First-principles data

Formula	Space group	Theory	Remark	Result	experimental value
Rb3Pd2Sc3Se10	Cm	HSE06	-	computed band gap 0.81 eV	-
FeO	Fddd	r2SCAN+U	-	density 3.86 g/cm³; energy above competing phases 128 meV/atom	FeO (wüstite, Fm-3m): density 5.7 g/cm³
ZrTaAsS	P3m1	PBE	-	energy of formation -1.04 eV/atom	-
TiMnFeAl	F-43m	r2SCAN	-	computed band gap 0.00 eV	-
TlBr2	I-42m	vdW-DF-cx	-	energy of formation -0.56 eV/atom	-
Ni3Ga2Se2	R-3m	r2SCAN	the magnetic order is undecided	largest atomic moment 0.29 μB; magnetisation 0.00 T; size of the spin polarisation at Fermi level 0.0 %; lead of parallel spins over the best other order -3 meV per magnetic atom	-
AuInTe2	I-42d	r2SCAN	-	volume 33.4 Å³/atom	-
Na2MgF4	Fd-3m	r2SCAN	-	density 2.70 g/cm³; energy above competing phases 85 meV/atom; cohesive energy 4.32 eV/atom	-
BaAg2SiS4	I222	r2SCAN+rVV10	-	density 4.67 g/cm³; energy above competing phases -25 meV/atom; cohesive energy 4.28 eV/atom	-
Li3OF	P63/mmc	r2SCAN	-	volume 8.8 Å³/atom	-
LiGaH4	P3121	r2SCAN	-	shear modulus 4.3 GPa; Young's modulus 11 GPa	-
AgCuF7	Imma	PBE	-	largest atomic moment 0.85 μB; magnetisation 0.08 T; size of the spin polarisation at Fermi level 48 %; lead of parallel spins over the best other order 29 meV per magnetic atom	-
B1 AlN	-	PBE	-	net moment 0.00 μB/atom	-
CsFeO2	Fd-3m	r2SCAN+U+rVV10	-	net moment 0.00 μB/atom	-
s-triazine (C3H3N3)	R-3c	r2SCAN+rVV10	-	computed least direct gap 3.28 eV	-
Mn2NiSi6	Cmmm	r2SCAN	-	largest atomic moment 0.43 μB; magnetisation 0.00 T; size of the spin polarisation at Fermi level 0.0 %; lead of parallel spins over the best other order -2 meV per magnetic atom	-
CrMnAs2	P-3m1	PBE	-	energy of formation -0.18 eV/atom	-
Dy2Se3	Pnma	PBE	-	density 7.57 g/cm³; energy above competing phases 25 meV/atom	-
orthorhombic CuGeO3	Pmma	constrained RPA (on PBEsol's bands without spin)	-	ratio of the cost of moving an electron between two ions to its orbitals' spread by hopping 2.46; ratio U/W of the frontier d bands by constrained RPA 2.71; repulsion U in the frontier d bands by constrained RPA 3.1 eV	-
Cs2UTiSe6	P-3m1	r2SCAN	the magnetic order is undecided	net moment 0.01 μB/atom	-
LaIr3	R-3m	r2SCAN	-	shear modulus 45 GPa; Young's modulus 126 GPa	-
Na2Mn(SO4)F2	C2/c	r2SCAN	the magnetic order is undecided	largest atomic moment 4.16 μB; magnetisation 0.00 T; lead of parallel spins over the best other order 0.0 meV per magnetic atom	-
AgSiAsS4	P21	r2SCAN	-	energy of formation -0.41 eV/atom	-
LuRu2CP	Cmcm	r2SCAN	-	net moment 0.00 μB/atom	-
Cs4TeCl2	P4/mmm	r2SCAN+rVV10	-	energy of formation -1.83 eV/atom	-
CdMn3S4	I-42m	r2SCAN	-	volume 22.3 Å³/atom	-
La2CoCrO6	P21/c	PBE	-	largest atomic moment 2.20 μB; magnetisation 0.30 T; lead of parallel spins over the best other order 21 meV per magnetic atom	-
LiH6AsO6	P3	PBEsol	-	net moment 0.00 μB/atom	-
Zn(OH)2	Cm	HSE06	-	computed band gap 4.00 eV	-
Ba4AgCu2InO8	I4/mmm	a study of an altermagnet's splitting in HSE06 (with r2SCAN's k-mesh correction)	from a coarse k-mesh	mean altermagnetic splitting in HSE06 0.053 eV	-
KLa2CuS6	C2/c	r2SCAN	-	computed least direct gap 1.60 eV	band gap 2.4 eV (powder, 295 K, diffuse reflectance)
thorite (ThSiO4)	-	r2SCAN+rVV10	-	density 6.70 g/cm³; energy above competing phases -17 meV/atom; cohesive energy 7.44 eV/atom	density 6.7 g/cm³ (tetragonal, 298 K)